At the LDA level, monoclinic AsCsH2 (Cm, #8) shows a computed band gap Eg of 1.2 eV.
At the r2SCAN+D3(BJ) level, Cu2SiCl6 (R3) shows a formation enthalpy of -0.9 eV/atom.
At the PBEsol level, tetragonal Al2CrZn (I-4m2, #119) (in the WZnAl2 lattice) (remark: without LO-TO splitting) shows a highest-frequency Γ mode without LO–TO splitting of 310 cm^-1.
In the lab, unstrained P2Zn (P41212) shows a refractive index of 3.28 (single crystal, at 632.8 nm, in the basal plane, 293 K). At the r2SCAN+D3(BJ) level, red P2Zn (-2.25% [001] uniaxial strain, lateral dimensions fixed) shows an average high-frequency dielectric constant of 9.081 and a n∞ (orientational average) of 3.014.
According to PBEsol, tetragonal Mg2O3Zn (P4/nmm, #129) (-1.5% [100] uniaxial strain) has a wavenumber of the lowest-lying optical phonon at the Brillouin zone centre (negative if imaginary) of 110.6 cm^-1, a directionally averaged lattice thermal conductivity κL at 300 K of 14.77 W/(m·K), a κL perpendicular to c at 300 K of 16.96 W/(m·K), a κph ∥ c at 300 K of 10.39 W/(m·K) and a mean phonon thermal conductivity κph at 300 K, excluding phonon-isotope scattering of 15.21 W/(m·K).
According to PBEsol, Sr2Zn2BiSbF2 (P4mm) (remark: doubtful: the cell is unstable against strain in DFT) has a C11 of 96.25 GPa, a C12 of 30.11 GPa, a C13 of 33.24 GPa, a C33 of 57.45 GPa and a C44 of -10.43 GPa.
According to PBEsol, orthorhombic AlKS3 (Cmc21, #36) (in the KTlS3 lattice) (remark: without LO-TO splitting) has a highest-frequency Γ mode without LO–TO splitting of 468 cm^-1.
At the PET-OMat-S+D3(BJ) (machine-learned potential) level, orthorhombic CsInNbTe4Tl (I222, #23) shows a maximum phonon frequency at Γ (simulation cell) of 266.3 cm^-1.
According to MACE-MPA-0 (machine-learned potential), CdAl3N (Pm-3m) has a wavenumber of the lowest-lying optical phonon at the Brillouin zone centre (negative if imaginary) of 150.0 cm^-1.
In experiments on unstrained BP (F-43m), the volume is 11.68 Å³/atom (diffraction). At the r2SCAN level, wurtzite BP (-0.8% [11-20] uniaxial strain) shows a volume of 12 Å³/atom.
At the PBEsol level, orthorhombic MoPtRhTa (Pmmm, #47) shows a DOS near EF (about ±0.2 eV) of 0.528 states/eV per atom, an avg. Fermi velocity vF of 6.194 10⁵ m/s, a G_VRH of 149.2 GPa, a Hill-averaged Young's modulus of 381.5 GPa, a VRH Poisson's ratio of 0.278 and a vL (polycrystal) of 5.536 km/s.
According to LDA, c-BN (-1% [111] uniaxial strain) has a strain energy of 2.117 meV atom⁻¹ and a uniaxial stress (tension positive) of -10.58 GPa.
According to SevenNet-l3i5 (machine-learned potential), RbCdInF6 (P312) has a G_VRH of 10.51 GPa, a Hill-averaged Young's modulus of 27.86 GPa, a C11 of 56.29 GPa, a C12 of 33.59 GPa, a C13 of 15.71 GPa and a C33 of 25.78 GPa.
At the PBEsol level, rhombohedral C2O6RbSc (R-3, #148) shows a G_VRH of 22.48 GPa, a Hill-averaged Young's modulus of 57.92 GPa, a C11 of 136.3 GPa, a C12 of 35.21 GPa and a C13 of 34.65 GPa.
At the PET-OMat-S (machine-learned potential) level, In4GaN2Sb3 (R3m) shows a bulk modulus B0 of 46 GPa.
At the SevenNet-0 (machine-learned potential) level, monoclinic ordered Ga0.6In0.4P0.8Sb0.2 (Cm, #8) shows a G_VRH of 22.51 GPa, a Hill-averaged Young's modulus of 59.50 GPa, a VRH Poisson's ratio of 0.322, a Vickers hardness (empirical model) of 3.399 GPa, a vL (polycrystal) of 4.293 km/s and an isotropic aggregate VS of 2.201 km/s.